Task: estimate the GGA-PBEsol result for copper indium diselenide (CuInSe$_2$) [P-4m2] (remark: without LO-TO splitting).
Answer: highest Γ-point phonon frequency 207 cm^-1
Experimentally, CuInSe2 (I-42d) has a highest zone-centre phonon of 212 cm⁻¹ (unpolarised far-infrared reflectivity).

Task: estimate the PET-OMat-S+D3(BJ) (machine-learned potential) result for Ba$_6$GeO$_8$ [Fm-3m].
Answer: cell volume per atom 20.6 Å³/atom

Task: estimate the r2SCAN meta-GGA result for Mo3P [Pm-3n].
Answer: cell volume per atom 14.3 Å³/atom
Measurements on Mo3P (I-42m) find a volume of 14.46 Å³/atom (173 K, diffraction).

Task: estimate the vdW-DF-C09 result for CuAgLaCa [F-43m].
Answer: cell volume per atom 23.2 Å³/atom

Task: estimate the r2SCAN meta-GGA result for Al$_3$GaP$_2$Sb$_2$ [P-4m2] (+1% uniaxial strain along [001]) (remark: without LO-TO splitting).
Answer: highest Γ-point phonon frequency 406 cm^-1

Task: estimate the r2SCAN meta-GGA result for magnesium tantalate (MgTa$_2$O$_6$) [C2/m] (remark: without LO-TO splitting).
Answer: highest Γ-point phonon frequency 872 cm^-1

Task: estimate the optPBE-vdW result for Al$_2$Ga$_4$AsP$_5$ [Cm].
Answer: cell volume per atom 21.5 Å³/atom

Task: estimate the GGA-PBEsol result for Al$_3$CoRu$_2$ [P4/mmm].
Answer: electronic density of states near the Fermi level (within about 0.2 eV) 0.673 states/eV per atom, polycrystalline shear modulus in the Voigt-Reuss-Hill approximation 114.0 GPa, Young's modulus E in the Hill approximation 289.2 GPa, stiffness matrix element C11 319.1 GPa, stiffness matrix element C12 148.4 GPa and stiffness matrix element C13 150.5 GPa

Q: What does GGA-PBEsol give for Pt$_2$Mo$_3$Fe$_3$ [R32]?
A: The electronic density of states near the Fermi level (within about 0.2 eV) is 1.015 states/eV per atom, the spin polarization near the Fermi level is -15.07 %, the polycrystalline shear modulus in the Voigt-Reuss-Hill approximation is 77.10 GPa, the Young's modulus E in the Hill approximation is 207.9 GPa, the stiffness matrix element C11 is 342.3 GPa and the stiffness matrix element C12 is 181.3 GPa.

Q: What does DD-r2SCANH give for TaMg$_2$N$_3$ [C2/c]?
A: The calculated direct gap E$_g$,dir is 3.917 eV.

Q: What does DD-r2SCANH give for MgV2O6 [C2/m] (+1.6% biaxial strain in the (001) plane) (remark: doubtful: this method may have relaxed the cell to another structure than the given one)?
A: The calculated direct gap E$_g$,dir is 5.430 eV.

Q: What does r2SCAN meta-GGA give for Al2Tl2SSe3 [P3m1]?
A: The cell volume per atom is 23.1 Å³/atom.

Task: estimate the GGA-PBEsol result for Cu$_6$S$_2$Se [I4/mmm].
Answer: cell volume per atom 14.5 Å³/atom

Q: What does r2SCAN+rVV10 give for MgSc3Co2 [P4/mmm]?
A: The cell volume per atom is 18.2 Å³/atom.

Task: estimate the HISS+SOC result for Be2PbZnTe4 [P3m1] (on the lattice of Be2HgZnTe4).
Answer: calculated bandgap 0.77 eV

Q: What does r2SCAN meta-GGA give for BiFr$_4$AsP$_4$ [Fmm2]?
A: The cell volume per atom is 41.8 Å³/atom.